Simulation summary

Measurements on SiO2 (P3221) find a bulk modulus of 37 GPa (quartz, adiabatic). Within PET-OMAD-S (machine-learned potential), α-quartz SiO2 in P3221 is found to have a bulk modulus of 34 GPa.

Within PBEsol, LiInSnTe3Se in P1 (remark: doubtful) is found to have a static dielectric constant of 14.

RbCuS in I4/mmm (starting from the I-4m2 structure) was studied in MS-PBEl, where its formation energy equals -0.7 eV/atom.

In experiments on In0.5Al0.5N (alloy, wurtzite, P63mc), the optical gap is 2.56 eV (film, sputtered on sapphire, degenerate n-type 10^20-10^21 cm-3, Burstein-Moss shifted). Within DD-r2SCANH, ordered In0.5Al0.5N in R3m is found to have a calculated smallest direct gap of 2.041 eV.

Pt2Al in I4/mmm was studied in LDA, where its density of states within about 0.2 eV of the Fermi level equals 0.362 states/eV per atom and its mean Fermi velocity equals 8.538 10⁵ m/s.

Al8AsN7 in F-43m was studied in r2SCAN+rVV10 (remark: doubtful: it includes the strain energy of another functional's geometry), where its energy of mixing from AlAs and AlN in the F-43m structure equals 270.5 meV/atom.

Within r2SCAN+D3(BJ)-ATM, YZrZn6 in P-6m2 is found to have a formation energy of -0.3 eV/atom.

Within SG4, Au3PO4 in P-3m1 is found to have a density of states within about 0.4 eV of the Fermi level of 0.518 states/eV per atom.

PtTeSe in Pmn21 was studied in r2SCAN, where its volume equals 23 Å³/atom.

Within TM, ordered Mg0.25Hg0.75Te in P3m1 is found to have a volume of 34 Å³/atom.

Ru7Rh in Fmm2 was studied in MACE-MPA-0 (machine-learned potential), where its volume equals 14 Å³/atom.

LaCaNi4In2 in P-6m2 was studied in PBEsol (remark: without LO-TO splitting), where its highest zone-center phonon equals 232 cm-1.

PbSnSSe in Pmm2 was studied in TASK, where its calculated band gap equals 0.3 eV.

BaIn2Ga2 in I4/mmm (biaxially strained by +1.2% in the (110) plane) was studied in OFR2, where its volume equals 25 Å³/atom.

ZnNbCu4 in F-43m was studied in PET-OMat-S (machine-learned potential), where its volume equals 13 Å³/atom.

Within PBEsol+D3(BJ), KHClI in Pm is found to have a formation energy of -1.2 eV/atom.

Within PET-MAD-S 1.6 (machine-learned potential), KSnH in P21/m is found to have a shear modulus (Hill average) of 10.52 GPa, a Young's modulus (Hill average) of 25.82 GPa, a Poisson's ratio (Hill average) of 0.228, a longitudinal speed of sound in a polycrystal of 3.060 km/s, a transverse speed of sound in a polycrystal of 1.817 km/s and an elastic Debye temperature of 198.2 K.

MoAu3 in R-3m was studied in EAM (force field), where its lowest optical phonon at the zone centre (negative if imaginary) equals 35.10 cm⁻¹.

Within r2SCAN, Sn2Se3S in Fmm2 (on the lattice of Pb2Se3S) (remark: without LO-TO splitting) is found to have a highest zone-center phonon of 355 cm-1.

In experiments on RbIO3 (R3m), the band gap is 4.0 eV (powder). Within PBEsol, RbIO3 in Pmn21 (remark: doubtful) is found to have a calculated smallest direct gap of 2.266 eV.

SrGaAlTeSe3 in Aem2 was studied in PBEsol, where its volume equals 28 Å³/atom.

Within HSE06, SnGe4C in I-4m2 (at p = 3 GPa) is found to have a calculated band gap of 0.0 eV.

ZrPdGa in P-6m2 was studied in PBEsol, where its volume equals 17 Å³/atom.

Experiment gives NiAl (Pm-3m) a shear modulus of 71.5 GPa (polycrystal, 295 K), a Young's modulus of 190 GPa, a C11 of 204.6 GPa (single crystal) and a C12 of 135.4 GPa (single crystal). B2 NiAl in Pm-3m was studied in PBEsol, where its density of states within about 0.2 eV of the Fermi level equals 0.412 states/eV per atom, its mean Fermi velocity equals 7.037 10⁵ m/s, its shear modulus (Hill average) equals 79.48 GPa, its Young's modulus (Hill average) equals 206.9 GPa, its elastic constant C11 equals 225.2 GPa and its elastic constant C12 equals 148.2 GPa.

RbAlC2O6 in R-3 was studied in mBJ, where its electron effective mass equals 1.70 m_e.

GaAlNSb in Pmn21 was studied in HSE06, where its formation energy equals -0.2 eV/atom.

Within HSE06, Mg2Zn2S3Se in P3m1 ([11-20] axis strained uniaxially by +1%) is found to have a volume of 22 Å³/atom.

Within r2SCAN+D3(BJ), NaLiAg2HfS4 in P-42m is found to have an electron effective mass of 0.50 m_e.

As measured, Ca2SnO4 (Pbam) has a band gap of 5.05 eV. Within HSE06, Ca2SnO4 in Cmce is found to have a calculated band gap of 4.8 eV.

As measured, InS (Pnnm) has a volume of 23.29 Å³/atom (diffraction). Within LDA, InS in Pnnm (remark: doubtful: it relaxed to a cell whose proportions differ from the given one's by over 8%) is found to have a volume of 22 Å³/atom.

Mg2AuCu in Fm-3m was studied in MACE-MPA-0 (machine-learned potential), where its formation energy equals -0.4 eV/atom.

Within optB88-vdW, NbZn6Sn in P4/mmm is found to have a calculated band gap of 0.0 eV.